[r2SCAN+rVV10] ordered HgSe₀.₅Te₀.₅ in R3m: calculated band gap = 0.0 eV
[DFT (PBEsol)] Cd2ZnSeTe2 in Imm2, +1% biaxial strain in the (100) plane: calculated band gap = 0.4 eV
[HSE06@PBE] TlI, sheet, +2% biaxial strain in its plane: calculated band gap = 3.4 eV
[r2SCAN+D3(BJ)] 8H-CSi in P6₃mc, started as P63mc (form 1): calculated band gap = 2.1 eV [measured: band gap 2.86 eV (8H, indirect, exciton gap)]
[DFT (PBE)] MoSi₆W₂ in C2/m, -4.5% biaxial strain in the (001) plane: calculated band gap = 0.0 eV
[DFT (PBEsol)] FeMn₅Sn₂ in Amm2, at 5 GPa: calculated band gap = 0.0 eV
[LAK] CdMnO₂ in R-3m (remark: not the ground state): calculated band gap = 0.0 eV
[optB88-vdW] Ca₂N in R-3m: calculated band gap = 0.0 eV
[RPBE] CuAu-I ordered In₀.₅Ga₀.₅As in P-4m2: calculated band gap = 0.0 eV [measured: In0.5Ga0.5As (alloy, F-43m): band gap 0.72 eV (polycrystal, 300 K, direct, n = 5e16 to 2.5e18 cm-3, photoconductivity)]
[DFT (LDA)] CPb₂Si in Pmm2, -3.6% uniaxial strain along [001]: calculated band gap = 0.0 eV
[DFT (PBE)] AsCoO₆V in Cc: calculated band gap = 0.3 eV
[DFT (PBE)] AlBN2 in R3m: calculated band gap = 3.2 eV
[DFT (LDA)] scheelite-type INaO₄ in I4₁/a, at 6 GPa: calculated band gap = 1.0 eV
[PBE0@PBE] Ge4S2SeTe in Pm: calculated band gap = 1.6 eV
[hybrid DFT (HSE06)] ordered Ge₁.₅Si₁.₅N₄ in R-3m: calculated band gap = 3.9 eV
[GW (G0W0@PBE)] S₂ScTl in P6₃/mmc: calculated band gap = 1.5 eV [measured: band gap 1.51 eV (optical)]